## spinel zinc chromite
PBE+U results
formation enthalpy: -2.23 eV per atom
experiment: formation enthalpy = -1550 kJ/mol (298 K, thermochemical tables)

## rock-salt SrTe (space group Fm-3m)
HSE06 hybrid DFT results
theoretical E_gap: 2.48 eV
experiment: smallest direct gap = 3.6 eV (optical spectroscopy)

## C15 NbCr2 (space group Fd-3m)
AM05 results
unit-cell edge length a: 6.865 Å
experiment: a = 6.991 Å (polycrystal, powder X-ray diffraction)

## AgInTe2 (space group I-42d)
LAK results
formation enthalpy: -0.45 eV per atom
experiment: formation enthalpy = -115.1 kJ/mol (powder, 298 K, solid-state EMF at 420-489 K)

## CsCl-type TlBr (space group Pm-3m)
BEEF-vdW results
formation enthalpy: -0.92 eV per atom
experiment: formation enthalpy = -172.4 kJ/mol (298 K)

## ThSi2-type barium digermanide (space group I41/amd, #141)
rev-vdW-DF2 results
theoretical E_gap: 0.00 eV
experiment: BaGe2 (orthorhombic, Pnma): band gap = 1.0 eV

## B3Cd4O10Y (space group Cm, #8), on the r2SCAN structure
LC-ωPBE results
theoretical E_g (direct): 9.49 eV

## Magnéli phase O29W10
RPBE results
magnetization M: 0.00 μB per atom

## orthorhombic ZnGeN2 (space group Pna21), on the r2SCAN structure
HSE06 with spin-orbit coupling results
theoretical E_gap: 3.25 eV
experiment: band gap = 3.3 eV (approximate value)

## Cu2NiSn (space group Fm-3m)
optB86b-vdW results
magnetization M: 0.00 μB per atom

## ferroelectric sodium nitrite
AM05, Reuss's bound, as under hydrostatic pressure results
incompressibility: 20 GPa
experiment: bulk modulus = 21.9 GPa (single crystal, X-ray diffraction in a diamond anvil cell)

## Na2Ti3O7 (disodium trititanate) (space group P21/m, #11)
vdW-DF2 results
atomic volume: 12.8 Å³/atom
experiment: volume = 12.16 Å³/atom (diffraction)

## Pb3O4 (lead tetroxide) (space group P42/mbc, #135)
LAK results
unit-cell edge length a: 9.026 Å
lattice parameter c: 6.738 Å
experiment: a = 8.815, c = 6.566 Å (minium)

## NaCl-type sodium hydride
r2SCAN meta-GGA results
formation enthalpy: -0.29 eV per atom
experiment: formation enthalpy = -0.292 eV/atom (rock-salt, 298 K)

## KAg2SbS4 (space group I-42m)
r2SCANh results
theoretical E_gap: 1.44 eV

## Ba3Er2P4S16 (space group Pbcn, #60)
r2SCAN0 results
unit-cell edge length a: 19.223 Å
b-axis lattice constant: 10.312 Å
lattice parameter c: 12.635 Å
experiment: a = 19.078, b = 10.241, c = 12.568 Å (293 K, diffraction, on the paper's own axes)

## Cu (copper) (space group Fm-3m, #225)
B3LYP results
atomic volume: 12.6 Å³/atom
experiment: volume = 11.81 Å³/atom (diffraction)

## lawrencite (FeCl2) (space group R-3m)
MS2 results
atomic volume: 23.1 Å³/atom
experiment: volume = 21.91 Å³/atom (diffraction)

## half-Heusler ZrCoSb (space group F-43m)
BEEF-vdW results
formation enthalpy: -0.68 eV per atom

## HoPO4 (holmium(III) phosphate) (space group I41/amd, #141)
r2SCAN+D4 results
unit-cell edge length a: 6.842 Å
lattice parameter c: 5.984 Å
experiment: a = 6.891, c = 6.031 Å (zircon)

## Tl2Cd2(SO4)3 (space group P213)
DFT (PBEsol) results
theoretical E_gap: 4.33 eV

## alpha-aluminium oxide (space group R-3c, #167)
DFT (PBE) results
P-wave velocity: 10.5 km/s
transverse sound velocity v_t: 6.14 km/s
Debye temperature (Θ_D): 980 K
experiment: longitudinal speed of sound = 10.8 km/s (ceramic, 298 K, density 3.90 g/cm3), transverse speed of sound = 6.37 km/s (at room temperature, by ultrasonic interferometry, on a polycrystal), Debye temperature = 980 K (sapphire, single crystal, approximate value)

## AgTaO3 (silver tantalate) (space group R3c, #161)
LAK results
atomic volume: 12.5 Å³/atom
experiment: volume = 12.10 Å³/atom (diffraction)

## CaZnOS (space group P63mc)
optB88-vdW results
atomic volume: 17.4 Å³/atom